Calculated properties

compound	space group	case	theory	result	experiment
beta-tin elemental silicon	#141	-	rev-vdW-DF2	mean atomic volume 15.5 Å³/atom	Si (Fd-3m): volume = 20.02 Å³/atom (diffraction)
ordered Sn0.5Ge0.5Se0.75Te0.25	#123	at a pressure of 1 GPa	r²SCAN	relative change in volume ΔV/V0 -1.781 %	-
cubic perovskite lanthanum aluminium oxide	-	under biaxial strain of +1% in the (111) plane	PBE	total energy per atom referenced to zero strain 2.850 meV/atom; average in-plane normal stress (+ tensile, − compressive) 4.225 GPa	-
YLuAl2O6	#121	-	HSE06@PBE	computed VBM–CBM gap 5.69 eV	-
ordered LiCl0.8Br0.2	#139	at a pressure of 16 GPa	HSE03	computed VBM–CBM gap 7.28 eV	-
TiGeSi	#22	under biaxial strain of -1% in the (001) plane	PBEsol	longest Si–neighbour distance in the first coordination sphere 2.788 Å; strain perpendicular to the (001) plane 0.392 %	-
YIn2GaN4	#8	-	PET-MAD-S 1.6+D3(BJ) (machine-learned potential)	lowest optical phonon frequency at Γ (imaginary shown as negative) 88.18 cm^-1	-
rock-salt hafnium(III) nitride	#225	-	PBEsol	compression modulus 291 GPa	bulk modulus = 260 GPa